First-principles data

According to r2SCAN+D3(BJ), Ag (silver) (Im3̄m, cubic) has a volume per atom of 17 A^3/atom. Measurements on Ag (Fm-3m) find a volume of 17.06 Å³/atom (diffraction).

According to PBEsol, ordered GeSe₀.₂₅Te₀.₇₅ (C2/m, monoclinic) (at p = 2 GPa) has a volume per atom of 24 A^3/atom.

At the PBEsol level, NbSi₃C₂Ge₂ (Amm2, orthorhombic) (at p = 10 GPa) shows a volume per atom of 15 A^3/atom.

According to SevenNet-0+D3(BJ) (machine-learned potential), WSSe (P-6m2) (-2% biaxial strain in the (0001) plane) has a volume per atom of 18 A^3/atom.

According to WC, B32 LiGa has a volume per atom of 15 A^3/atom. In experiments on it, the volume is 14.67 Å³/atom (diffraction).

At the PET-OMat-S (machine-learned potential) level, HfPtNi₂Si₄ (Pm, monoclinic) shows a volume per atom of 15 A^3/atom.

At the PBE level, Ca₂MgPdZn (Imm2, orthorhombic) shows a volume per atom of 24 A^3/atom.

According to CHGNet 0.3.0 (machine-learned potential), wurtzite aluminum antimonide (P6₃mc, hexagonal) has a volume per atom of 30 A^3/atom. Experimentally, AlSb (F-43m) has a volume of 28.86 Å³/atom (diffraction).